Calculations on Cr3Fe3Sn2 (P-6m2) (uniaxial strain ∥ [0001]: +2%) with PET-OMat-S (machine-learned potential) yield an average volume per atom of 14.2 A^3/atom.
Calculations on ordered TaSi0.5Ge0.5 (Pmm2) (uniaxial strain ∥ [010]: +1%) with DFT (r2SCAN) yield an average volume per atom of 16.3 A^3/atom.
With DFT (PBEsol), we obtain for FeCoMn2 (Fm-3m) an average volume per atom of 10.9 A^3/atom.
Calculations on Ti3AlC2 (P63/mmc) with DFT (PBEsol) yield an average volume per atom of 12.4 A^3/atom.
In the lab, unstrained LaCu2In (Fm-3m) shows a volume of 20.04 Å³/atom (diffraction). Calculations on L21 LaCu2In (uniaxial strain ∥ [111]: -4.5%) with DFT-LDA yield an average volume per atom of 18.6 A^3/atom.
With SevenNet-l3i5+D3(BJ) (machine-learned potential), we obtain for ordered In0.5Ga0.5S (P-6m2) an average volume per atom of 24.1 A^3/atom.
Experiment gives unstrained Ni2CuSn (Fm-3m) a volume of 13.05 Å³/atom (diffraction). With DFT (r2SCAN), we obtain for Ni2CuSn (P3m1) (-1.5% (0001) biaxial strain) an average volume per atom of 12.7 A^3/atom.
With DFT (PBEsol), we obtain for SrVAs2 (P21/c) an average volume per atom of 26.2 A^3/atom.